DFT results

| compound | symmetry | experimental value | method | remark | top zone-centre optical mode [1/cm] |
|---|---|---|---|---|---|
| rhombohedral KNaB₂O₄ | R3 | - | r2SCAN meta-GGA | without LO-TO splitting | 1560 |
| orthorhombic Ba₂GeS₄ | Pnma | - | r2SCAN+rVV10 | without LO-TO splitting | 430 |
| tetragonal potassium tetraperoxovanadate(V) | I4̄2m | highest zone-centre phonon = 888 cm⁻¹ (powder, room-temperature Raman) | r2SCAN+rVV10 | without LO-TO splitting | 966 |
| TlAlF4 | C2/c | - | HSE06 hybrid DFT | without LO-TO splitting | 654 |
| γ-magnesium dihydride | Pbcn | - | r2SCAN meta-GGA | without LO-TO splitting | 1500 |
| orthorhombic SrSbO₂Br | Cmcm | - | HSE06 hybrid DFT | without LO-TO splitting | 601 |
| trigonal LiLu₂O₂N | P3̄m1 | - | r2SCAN meta-GGA | without LO-TO splitting | 618 |
| monoclinic BIBO | C2 | highest zone-centre phonon = 1484 cm⁻¹ (single crystal, 300 K, polarized infrared reflectivity) | r2SCAN+rVV10 | without LO-TO splitting | 1374 |
| rhombohedral LiNbS₂ | R3m | - | r2SCAN meta-GGA | without LO-TO splitting | 444 |
| monoclinic RbNbOCl₄ | C2 | - | r2SCAN+rVV10 | without LO-TO splitting | 752 |
| tolovkite (IrSbS) | P2₁3 | - | r2SCAN meta-GGA | without LO-TO splitting | 357 |
| trigonal TlLuW₂O₈ | P3̄m1 | - | r2SCAN+rVV10 | without LO-TO splitting | 1009 |